| compound | space group | system | theory | result | experiment |
|---|---|---|---|---|---|
| LaAu4 | I4/mmm | - | GGA-PBEsol | ΔHf -0.5 eV per atom | - |
| TiWAl | P63/mmc | - | SCAN+rVV10 | ΔHf -0.2 eV per atom | - |
| Hg5ZnS2Te4 | P3m1 | - | AM05 | volume per atom 30 Å³ per atom | - |
| AsNO | Cc | keeping the PNO lattice | B1WC | theoretical band-gap energy 4.0 eV | - |
| hcp argon | P63/mmc | 4 GPa | GW (G0W0 from r2SCAN) | theoretical lowest direct bandgap 13.48 eV | Ar (solid, Fm-3m) at ambient pressure: band gap = 14.16 eV |
| osmium monoboride | I41md | - | GGA-PBEsol | volume per atom 10 Å³ per atom | - |
| InS | Fmm2 | - | SevenNet-l3i5+D3(BJ) (machine-learned potential) | volume per atom 27 Å³ per atom | InS (Pnnm): volume = 23.29 Å³/atom (diffraction) |
| Ca2MnO3 | Immm | on the lattice of Ca2CuO3 | r²SCAN | mean nearest-neighbour (NN) spacing 2.043 Å; mean Mn-site bond distance (CN = 4) 1.917 Å | - |